| Formula | Symmetry | System | experiment | Functional | V/N [Å³/atom] |
|---|---|---|---|---|---|
| C12H14N2O2Se4 | P21/c | - | - | r2SCAN+D3(BJ) | 11.5 |
| RbYBiH | R3m | - | - | DFT-HSE06 | 37.7 |
| silica | P6322 | - | SiO2 (P3221): volume = 13.03 Å³/atom (diffraction) | DFT-r2SCAN | 15.8 |
| YMoN3 | Ama2 | - | - | DFT (LDA) | 13.9 |
| dicyanogen | Pbca | -2% biaxial strain in the (001) plane | - | HSE06+D3 | 17.1 |
| NiZnC6N6 | Fm-3m | - | - | MACE-MPA-0 (machine-learned potential) | 19.6 |
| Mn4VPtC2 | Immm | - | - | DFT-PBEsol | 9.9 |
| GdRu2Si2 | I4/mmm | - | - | MACE-MPA-0 (machine-learned potential) | 17.1 |
| NaSrSnNbO6 | F-43m | - | - | DFT-r2SCAN | 12.9 |
| Rh3Cu2 | R-3m | - | - | PET-OMAD-S (machine-learned potential) | 12.8 |
| Hg2Ge2PAs3 | C2 | - | - | DFT-r2SCAN | 24.7 |
| TiMoAs2 | Pmc21 | - | - | DFT-PBEsol | 16.2 |
| Pd7Sn3 | C2/m | +3% biaxial strain in the (001) plane | - | DFT-PBEsol | 16.5 |
| Ca5Al4Sn | P4/mmm | - | - | MACE-MPA-0 (machine-learned potential) | 25.9 |
| NiRuAl3 | I4mm | - | - | r2SCAN+rVV10 | 13.0 |
| ordered Sr0.5Ca0.5SO4 | R-3 | +1.6% uniaxial strain along [0001] | - | DFT-HSE06 | 13.2 |
| calcium orthostannate | Pnma | - | Ca2SnO4 (Pbam): volume = 13.02 Å³/atom (diffraction) | rigid-ion Morse (force field) | 15.4 |
| Y2Zn2Tl | P4/mbm | - | - | r2SCAN+rVV10 | 22.5 |
| Cd7Cu | Cmmm | - | - | DFT-HSE06 | 21.2 |
| BaAg2Si | P63/mmc | - | - | DFT-PBEsol | 24.6 |
| Ta5Mo2 | C2/m | - | - | DFT-PBEsol | 16.9 |
| FeCoIn | I4mm | - | - | DFT-PBEsol | 13.8 |
| cubic triniobium tin | - | +1% biaxial strain in the (001) plane | unstrained Nb3Sn (Pm-3n): volume = 18.64 Å³/atom (diffraction) | DFT-r2SCAN | 18.8 |
| Ru8Ge | I4/mmm | - | - | DFT-PBEsol | 13.5 |